Relaxed structures from a DFT study of Gd on Cd's site in CdS (P63mc)

They can include metastable forms and reference structures, such as a clean host or a free molecule. Learned potentials proposed many of the starting structures, and made any amorphous part.

A periodic cell (Cd23GdS24, charge +1), relaxed in r2SCAN+rVV10:
48
Lattice="8.2872 0 -6.7361 -4.1436 7.1769 -6.7361 4.1436 7.1769 6.7361" pbc="T T T"
Cd 2.049 8.353 -10.091
S 4.145 4.777 -7.571
S 2.088 8.361 -7.574
S 6.211 8.394 -7.576
Cd 2.076 5.974 -6.739
Cd 6.16 6.031 -6.722
Cd 0.062 9.578 -6.725
Cd 4.141 9.567 -6.732
Cd 8.283 9.573 -6.736
Cd 6.189 13.082 -6.725
S 4.164 2.408 -4.213
S 8.296 2.394 -4.182
S -2.084 5.986 -4.212
S 2.087 6.003 -4.205
S 6.216 5.986 -4.201
S 0.01 9.573 -4.202
S 4.152 9.574 -4.205
S 8.275 9.574 -4.204
S 6.225 13.158 -4.203
Cd 0.009 4.826 -3.435
Cd 4.144 4.796 -3.373
Cd 8.288 4.827 -3.354
Cd -2.026 8.355 -3.356
Cd 2.089 8.39 -3.366
Cd 6.21 8.377 -3.368
Cd 0.013 11.96 -3.371
Cd 4.158 11.956 -3.372
Cd 8.289 11.957 -3.367
S 2.152 1.144 -0.864
S -0.01 4.884 -0.865
S 10.263 8.311 -0.869
S 4.128 4.772 -0.841
S 8.258 4.77 -0.838
S 2.072 8.398 -0.828
S 6.181 8.353 -0.83
S 4.163 11.944 -0.833
S -0.008 11.963 -0.838
Gd -0.012 2.389 -0.07
Cd 2.111 6.03 -0.003
Cd 6.194 5.966 0.001
Cd 4.141 9.569 0.026
Cd 8.212 9.573 -0.004
Cd 2.088 13.085 -0.004
S 2.081 5.965 2.523
S 6.225 5.965 2.533
S 4.151 9.574 2.584
Cd 2.048 8.359 3.299
Cd 6.255 8.355 3.302

A periodic cell (Cd23GdS24, charge -1), relaxed in r2SCAN+rVV10:
48
Lattice="8.2872 0 -6.7361 -4.1436 7.1769 -6.7361 4.1436 7.1769 6.7361" pbc="T T T"
Cd 4.217 4.826 -10.207
S 4.13 4.836 -7.644
S 2.078 8.376 -7.631
S 6.201 8.445 -7.591
Cd 2.042 5.979 -6.776
Cd 4.117 9.669 -6.849
Cd 4.091 2.489 -6.726
Cd -1.947 5.9 -6.572
Cd 5.987 6.161 -6.582
S 8.248 5.086 -6.458
S 8.328 2.243 -4.257
S 1.838 5.893 -4.274
S 4.08 9.58 -4.303
S 8.283 9.575 -4.253
S 6.255 13.138 -4.32
S 4.136 2.409 -4.205
S -0.043 9.578 -4.232
S -1.859 5.817 -4.078
S 5.937 6.018 -4.035
Cd 8.223 4.809 -3.744
Cd 2.023 8.274 -3.54
Cd 6.176 8.437 -3.46
Cd 4.167 11.975 -3.486
Cd 6.204 1.161 -3.433
Cd -2.041 8.22 -3.389
Cd 3.861 4.794 -3.327
Cd 0.143 11.943 -3.338
Cd 0.171 4.352 -2.845
S 8.28 4.809 -1.073
S 2.039 8.351 -0.996
S 4.161 11.959 -0.974
S 2.193 1.06 -0.898
S 6.286 8.391 -0.935
S 4.08 4.804 -0.793
S 10.291 8.391 -0.829
S 0.099 11.987 -0.795
Gd 0.082 2.533 -0.255
Cd 4.145 9.54 -0.265
Cd 6.245 5.981 -0.15
Cd 10.344 5.915 -0.14
Cd 4.182 2.409 -0.028
Cd 0.04 9.569 -0.048
Cd 2.23 6.168 0.235
S 4.135 9.413 2.217
S 6.269 5.974 2.402
S 2.21 6.03 2.772
Cd 6.162 8.37 3.26
Cd 2.111 8.482 3.337

A periodic cell (Cd47GdS48, charge +1), relaxed in r2SCAN+rVV10:
96
Lattice="0 0 13.4722 12.4308 7.1769 0 0 14.3539 0" pbc="T T T"
Cd 2.117 6.045 0.001
Cd 8.2 9.574 0
Cd 2.097 13.075 0.001
Cd 10.299 13.22 0.008
Cd 4.221 16.753 0.006
Cd 10.322 20.25 0.007
S 4.142 2.394 2.529
S 2.07 5.974 2.526
S 6.221 5.983 2.523
S 10.366 5.984 2.528
S 0.001 9.565 2.524
S 4.147 9.568 2.525
S 8.3 9.567 2.524
S 10.36 13.15 2.53
S 2.068 13.164 2.525
S 6.214 13.158 2.524
S 8.29 16.746 2.527
S 0.004 2.393 2.551
Cd 0.001 4.829 3.402
Cd 4.153 4.792 3.364
Cd 8.283 4.781 3.366
Cd 2.075 8.379 3.362
Cd 6.214 8.371 3.362
Cd 10.328 8.351 3.402
Cd 0.004 11.952 3.366
Cd 4.148 11.957 3.362
Cd 8.278 11.96 3.366
Cd 2.114 15.529 3.4
Cd 6.226 15.545 3.366
Cd 10.361 15.556 3.366
S 2.066 1.201 5.921
S 0.001 4.776 5.923
S 4.142 4.784 5.893
S 8.284 4.785 5.896
S 2.07 8.376 5.892
S 6.215 8.37 5.893
S 10.37 8.379 5.922
S 0.002 11.964 5.895
S 4.147 11.963 5.892
S 8.29 11.959 5.895
S 6.219 15.545 5.896
S 10.362 15.553 5.896
Cd 2.081 5.99 6.718
Cd 6.214 5.98 6.721
Cd 0.001 9.572 6.722
Cd 4.145 9.569 6.715
Cd 8.278 9.571 6.718
Cd 2.076 13.147 6.718
Cd 6.218 13.155 6.723
Cd 10.351 13.165 6.719
Cd 4.157 16.75 6.717
Cd 8.288 16.746 6.721
Cd 10.358 20.324 6.717
Cd 0.003 2.393 6.768
S 4.147 9.57 9.249
S 0.005 2.394 9.333
S 4.162 2.403 9.258
S 2.091 5.99 9.26
S 6.222 5.982 9.257
S 0 9.565 9.258
S 8.275 9.579 9.258
S 2.071 13.141 9.26
S 6.215 13.159 9.259
S 10.345 13.164 9.259
S 8.29 16.746 9.256
S 10.362 20.318 9.257
Cd 0.004 4.838 10.02
Cd 10.32 8.35 10.018
Cd 2.12 15.525 10.02
Cd 4.158 4.791 10.086
Cd 2.076 8.387 10.076
Cd 6.207 8.369 10.076
Cd 0 11.95 10.083
Cd 4.154 11.954 10.076
Cd 8.279 11.967 10.086
Cd 6.229 15.546 10.08
Cd 10.359 15.559 10.08
Cd 8.282 19.132 10.079
S 4.121 4.771 12.627
S 8.256 4.77 12.618
S 10.262 8.313 12.597
S 2.062 8.399 12.614
S 6.187 8.353 12.615
S 4.163 11.948 12.615
S 8.298 11.947 12.627
S 12.424 12.068 12.6
S 2.161 15.492 12.599
S 6.232 15.528 12.617
S 10.356 15.572 12.618
S 12.425 19.153 12.626
Gd 12.428 9.566 13.388
Cd 6.2 5.971 13.466
Cd 4.138 9.566 13.468
Cd 6.219 13.148 13.467
Cd 8.281 16.742 13.47
Cd 12.425 16.752 13.467

A periodic cell (Cd23GdS24, charge +1), relaxed in HSE06:
48
Lattice="8.2872 0 -6.7361 -4.1436 7.1769 -6.7361 4.1436 7.1769 6.7361" pbc="T T T"
Cd 2.045 8.351 -10.088
S 4.148 4.776 -7.572
S 2.091 8.357 -7.574
S 6.211 8.398 -7.575
Cd 2.079 5.973 -6.737
Cd 6.156 6.039 -6.722
Cd 0.073 9.578 -6.722
Cd 4.14 9.566 -6.73
Cd 8.282 9.575 -6.736
Cd 6.182 13.074 -6.723
S 4.166 2.409 -4.215
S 8.295 2.394 -4.172
S -2.087 5.989 -4.214
S 2.091 6.004 -4.205
S 6.218 5.986 -4.202
S 0.01 9.573 -4.201
S 4.151 9.574 -4.205
S 8.272 9.575 -4.204
S 6.222 13.159 -4.202
Cd 0.01 4.831 -3.443
Cd 4.147 4.797 -3.372
Cd 8.287 4.83 -3.351
Cd -2.023 8.357 -3.353
Cd 2.09 8.391 -3.365
Cd 6.207 8.377 -3.365
Cd 0.014 11.96 -3.369
Cd 4.157 11.953 -3.368
Cd 8.287 11.957 -3.368
S 2.17 1.136 -0.871
S -0.01 4.901 -0.872
S 10.246 8.302 -0.876
S 4.128 4.771 -0.84
S 8.255 4.767 -0.838
S 2.072 8.403 -0.828
S 6.176 8.351 -0.828
S 4.168 11.941 -0.83
S -0.009 11.966 -0.837
Gd -0.01 2.388 -0.079
Cd 2.117 6.036 -0.004
Cd 6.195 5.965 0
Cd 4.141 9.568 0.033
Cd 8.201 9.575 -0.004
Cd 2.092 13.077 -0.005
S 2.081 5.96 2.521
S 6.227 5.963 2.532
S 4.15 9.573 2.596
Cd 2.041 8.355 3.29
Cd 6.26 8.352 3.293

A periodic cell (Cd23GdS24, net moment 1 μB), relaxed in HSE06:
48
Lattice="8.2872 0 -6.7361 -4.1436 7.1769 -6.7361 4.1436 7.1769 6.7361" pbc="T T T"
S 4.138 4.775 -7.589
S 2.101 8.36 -7.629
S 6.19 8.408 -7.637
Cd 2.075 5.989 -6.757
Cd 8.256 9.558 -6.751
Cd 6.132 6.062 -6.744
Cd 0.089 9.576 -6.742
Cd 4.131 9.567 -6.736
Cd 6.158 13.051 -6.743
S 8.299 2.396 -4.344
S 4.176 2.426 -4.214
S -2.083 5.992 -4.219
S 2.096 6.023 -4.222
S 6.222 6.007 -4.224
S 0.028 9.581 -4.221
S 4.153 9.578 -4.214
S 8.264 9.57 -4.217
S 6.227 13.153 -4.222
Cd 6.231 1.189 -3.42
Cd 4.153 4.821 -3.387
Cd 8.284 4.794 -3.425
Cd 0.018 4.854 -3.434
Cd -2.042 8.388 -3.425
Cd 2.095 8.399 -3.351
Cd 10.31 8.35 -3.426
Cd 0.037 11.964 -3.372
Cd 4.178 11.953 -3.351
Cd 8.292 11.954 -3.384
Cd 6.2 8.387 -3.346
S 2.189 1.115 -0.864
S 8.242 4.749 -0.901
S 4.122 4.771 -0.855
S -0.016 4.931 -0.867
S 10.217 8.29 -0.864
S 6.16 8.344 -0.813
S 2.071 8.406 -0.814
S 4.169 11.921 -0.816
S -0.016 11.955 -0.844
Gd -0.013 2.389 -0.244
Cd 6.2 5.945 -0.009
Cd 2.123 6.035 0.01
Cd 8.184 9.583 0.004
Cd 2.086 13.058 -0.003
Cd 4.134 9.559 0.09
S 2.095 5.962 2.529
S 6.252 5.959 2.524
S 4.157 9.568 2.664
Cd 6.294 8.342 3.309

A periodic cell (Cd23GdS24, charge -1), relaxed in HSE06:
48
Lattice="8.2872 0 -6.7361 -4.1436 7.1769 -6.7361 4.1436 7.1769 6.7361" pbc="T T T"
Cd 4.21 4.818 -10.198
S 4.126 4.825 -7.633
S 2.073 8.367 -7.629
S 6.198 8.434 -7.586
Cd 4.115 9.66 -6.854
Cd 2.037 5.968 -6.77
Cd 4.087 2.476 -6.725
Cd -1.961 5.89 -6.597
Cd 5.989 6.147 -6.582
S 8.25 5.093 -6.446
S 1.875 5.911 -4.265
S 4.092 9.583 -4.31
S 8.285 9.573 -4.251
S 6.25 13.135 -4.319
S 8.325 2.269 -4.242
S 4.137 2.408 -4.206
S -0.028 9.579 -4.228
S -1.885 5.846 -4.099
S 5.954 6.021 -4.047
Cd 8.235 4.825 -3.727
Cd 2.038 8.287 -3.53
Cd 6.183 8.433 -3.456
Cd 4.165 11.976 -3.489
Cd 6.205 1.163 -3.435
Cd -2.04 8.245 -3.386
Cd 3.891 4.79 -3.32
Cd 0.134 11.952 -3.347
Cd 0.152 4.362 -2.881
S 8.277 4.809 -1.05
S 2.043 8.357 -0.987
S 4.161 11.946 -0.974
S 2.197 1.065 -0.902
S 6.277 8.388 -0.935
S 4.083 4.799 -0.788
S 10.283 8.389 -0.836
S 0.082 11.969 -0.808
Gd 0.068 2.54 -0.267
Cd 4.145 9.533 -0.25
Cd 10.344 5.922 -0.142
Cd 6.238 5.983 -0.148
Cd 4.182 2.401 -0.023
Cd 0.036 9.558 -0.047
Cd 2.229 6.17 0.231
S 4.139 9.392 2.219
S 6.266 5.976 2.402
S 2.211 6.039 2.757
Cd 6.165 8.371 3.256
Cd 2.115 8.48 3.343

A periodic cell (Cd23GdS24, charge +1), relaxed in DD-RSH-CAM with forces of up to 0.10 eV/Å left:
48
Lattice="8.2872 0 -6.7361 -4.1436 7.1769 -6.7361 4.1436 7.1769 6.7361" pbc="T T T"
Cd 2.046 8.351 -10.087
S 4.15 4.775 -7.571
S 2.092 8.356 -7.573
S 6.211 8.399 -7.574
Cd 2.08 5.973 -6.738
Cd 6.156 6.04 -6.722
Cd 0.074 9.578 -6.722
Cd 4.14 9.566 -6.73
Cd 8.281 9.577 -6.736
Cd 6.181 13.073 -6.723
S 4.168 2.41 -4.215
S 8.295 2.394 -4.172
S -2.089 5.99 -4.215
S 2.091 6.004 -4.205
S 6.218 5.985 -4.202
S 0.009 9.573 -4.201
S 4.151 9.574 -4.204
S 8.271 9.575 -4.204
S 6.222 13.16 -4.202
Cd 0.01 4.833 -3.444
Cd 4.147 4.797 -3.372
Cd 8.287 4.829 -3.351
Cd -2.024 8.357 -3.352
Cd 2.09 8.391 -3.365
Cd 6.207 8.377 -3.365
Cd 0.014 11.959 -3.369
Cd 4.158 11.953 -3.368
Cd 8.286 11.958 -3.368
S 2.171 1.136 -0.872
S -0.011 4.902 -0.873
S 10.246 8.302 -0.877
S 4.127 4.77 -0.839
S 8.254 4.766 -0.837
S 2.072 8.405 -0.827
S 6.175 8.351 -0.828
S 4.169 11.94 -0.829
S -0.009 11.967 -0.836
Gd -0.01 2.388 -0.081
Cd 2.117 6.037 -0.005
Cd 6.194 5.965 -0.001
Cd 4.141 9.568 0.036
Cd 8.2 9.575 -0.005
Cd 2.093 13.077 -0.006
S 2.081 5.958 2.521
S 6.227 5.962 2.532
S 4.151 9.573 2.601
Cd 2.04 8.354 3.288
Cd 6.261 8.352 3.292

A periodic cell (Cd23GdS24, net moment 1 μB), relaxed in DD-RSH-CAM:
48
Lattice="8.2872 0 -6.7361 -4.1436 7.1769 -6.7361 4.1436 7.1769 6.7361" pbc="T T T"
S 4.14 4.774 -7.586
S 2.102 8.357 -7.626
S 6.193 8.412 -7.632
Cd 2.076 5.987 -6.756
Cd 8.26 9.563 -6.752
Cd 6.133 6.065 -6.744
Cd 0.094 9.575 -6.74
Cd 4.133 9.565 -6.737
Cd 6.158 13.048 -6.742
S 8.299 2.395 -4.319
S 4.177 2.425 -4.218
S -2.088 5.993 -4.221
S 2.102 6.023 -4.223
S 6.221 6.004 -4.225
S 0.028 9.579 -4.218
S 4.155 9.578 -4.217
S 8.262 9.572 -4.217
S 6.222 13.153 -4.222
Cd 6.224 1.185 -3.413
Cd 4.155 4.817 -3.383
Cd 8.283 4.802 -3.417
Cd 0.021 4.864 -3.446
Cd 10.306 8.347 -3.439
Cd -2.038 8.385 -3.418
Cd 4.173 11.948 -3.35
Cd 0.034 11.963 -3.374
Cd 8.288 11.956 -3.383
Cd 2.098 8.401 -3.35
Cd 6.201 8.384 -3.348
S 2.198 1.11 -0.873
S 8.241 4.748 -0.894
S 4.121 4.768 -0.852
S -0.017 4.938 -0.878
S 10.212 8.287 -0.871
S 6.154 8.347 -0.815
S 2.074 8.409 -0.814
S 4.173 11.917 -0.815
S -0.016 11.959 -0.844
Gd -0.007 2.392 -0.236
Cd 6.199 5.949 -0.013
Cd 2.123 6.038 0.003
Cd 8.178 9.583 0
Cd 2.089 13.054 -0.005
Cd 4.132 9.56 0.1
S 2.093 5.957 2.524
S 6.25 5.955 2.519
S 4.157 9.575 2.676
Cd 6.294 8.339 3.296

A periodic cell (Cd23GdS24, charge -1), relaxed in DD-RSH-CAM with forces of up to 0.13 eV/Å left:
48
Lattice="8.2872 0 -6.7361 -4.1436 7.1769 -6.7361 4.1436 7.1769 6.7361" pbc="T T T"
Cd 4.21 4.816 -10.199
S 4.127 4.825 -7.634
S 2.074 8.366 -7.627
S 6.198 8.435 -7.583
Cd 4.115 9.662 -6.856
Cd 2.036 5.966 -6.774
Cd 4.086 2.476 -6.725
Cd -1.959 5.888 -6.595
Cd 5.989 6.146 -6.579
S 8.251 5.089 -6.451
S 1.873 5.912 -4.269
S 4.092 9.583 -4.311
S 8.284 9.572 -4.253
S 6.251 13.134 -4.323
S 8.326 2.272 -4.229
S 4.138 2.408 -4.205
S -0.03 9.581 -4.229
S -1.883 5.845 -4.095
S 5.952 6.02 -4.043
Cd 8.234 4.828 -3.729
Cd 2.036 8.289 -3.532
Cd 6.183 8.434 -3.456
Cd 4.166 11.977 -3.492
Cd 6.204 1.161 -3.434
Cd -2.037 8.246 -3.383
Cd 3.888 4.788 -3.317
Cd 0.136 11.952 -3.345
Cd 0.149 4.371 -2.895
S 8.277 4.809 -1.057
S 2.042 8.355 -0.99
S 4.16 11.946 -0.977
S 2.199 1.06 -0.901
S 6.278 8.388 -0.936
S 4.082 4.799 -0.785
S 10.282 8.389 -0.832
S 0.084 11.97 -0.806
Cd 4.144 9.534 -0.255
Gd 0.07 2.525 -0.249
Cd 6.239 5.983 -0.152
Cd 10.343 5.921 -0.146
Cd 4.183 2.4 -0.024
Cd 0.036 9.558 -0.05
Cd 2.23 6.171 0.237
S 4.137 9.397 2.216
S 6.266 5.978 2.399
S 2.21 6.039 2.766
Cd 6.164 8.373 3.256
Cd 2.114 8.482 3.345
